Simulation summary

| Compound | Space group | System | Method | Remark | Result | experiment |
|---|---|---|---|---|---|---|
| Hf5SnSb2 | C2/c | In substituting for Sn, 1 in 4 | MS-PBEl | - | DOS near EF (about ±0.4 eV) 0.683 states/eV per atom | - |
| tetragonal MgPd7Te2 | I4/mmm, tetragonal | neutral vacant Te site (Va_Te), 30 atoms per supercell | GGA-PBEsol | - | DOS near EF (about ±0.4 eV) 0.494 states/eV per atom | - |
| monoclinic Ru2NiCuAl4 | Cm, monoclinic | Fe-for-Ni substitution (Fe_Ni), 1 in every 4 substituted | r2SCAN+rVV10 | - | DOS near EF (about ±0.4 eV) 0.362 states/eV per atom | - |
| monoclinic SrMg2Ag9 | C2/m, monoclinic | - | r2SCAN meta-GGA | - | DOS near EF (about ±0.4 eV) 0.313 states/eV per atom | - |
| LaYRh4Si4 | P4/mmm | neutral Rh-on-La antisite, 40-atom cell | HSE12s | - | DOS near EF (about ±0.4 eV) 0.316 states/eV per atom | - |
| orthorhombic Sc4CSe3 | Cmmm, orthorhombic | neutral native Se interstitial (Se_i), 32 atoms per supercell | rev-vdW-DF2 | - | DOS near EF (about ±0.4 eV) 0.354 states/eV per atom | - |
| Co3Cu4 | R-3m | - | r2SCAN meta-GGA | - | DOS near EF (about ±0.4 eV) 0.561 states/eV per atom; spin polarisation in the vicinity of the Fermi level -51.01 %; largest on-site spin moment 1.943 μ_B | - |
| tetragonal Ta3B2 | P4/mbm, tetragonal | - | HISS | - | DOS near EF (about ±0.4 eV) 0.200 states/eV per atom | - |
| cubic TiMo2Mn | F-43m, cubic | - | HISS | - | DOS near EF (about ±0.4 eV) 0.700 states/eV per atom | - |
| monoclinic Ta3Ru4Ga | C2/m, monoclinic | - | GGA-PBEsol | - | DOS near EF (about ±0.4 eV) 0.659 states/eV per atom | - |
| Pd5Ag3 | Amm2 | - | HSE06 hybrid DFT | - | DOS near EF (about ±0.4 eV) 0.591 states/eV per atom | - |
| cubic ScCoCuIn | F-43m, cubic | neutral Co antisite on the Sc site (Co_Sc), 32 atoms per supercell | GGA-PBEsol | doubtful | DOS near EF (about ±0.4 eV) 0.725 states/eV per atom | - |
| rhombohedral Nb8ReN9 | R3m, rhombohedral | pair in the far arrangement | GGA-PBEsol | - | DOS near EF (about ±0.4 eV) 0.297 states/eV per atom | - |
| tetragonal YCu2Sb2S2O4 | I4/mmm, tetragonal | Br-for-S substitution (Br_S), 1 in every 8 substituted | DFT-LDA | - | DOS near EF (about ±0.4 eV) 0.237 states/eV per atom | - |
| NpP | Pm-3m | - | OFR2 | - | DOS near EF (about ±0.4 eV) 1.602 states/eV per atom; spin polarisation in the vicinity of the Fermi level 82.24 %; largest on-site spin moment 3.736 μ_B | NpP (Fm-3m): ordered moment = 2.2 μB (for Np) |
| YCo4Sn6 | I-42m | - | r2SCAN meta-GGA | - | DOS near EF (about ±0.4 eV) 0.543 states/eV per atom; modulus of rigidity (Hill average) 56.06 GPa; modulus of elasticity (Hill average) 144.1 GPa; elastic tensor component C11 200.8 GPa; elastic tensor component C12 49.42 GPa; elastic tensor component C13 74.06 GPa | - |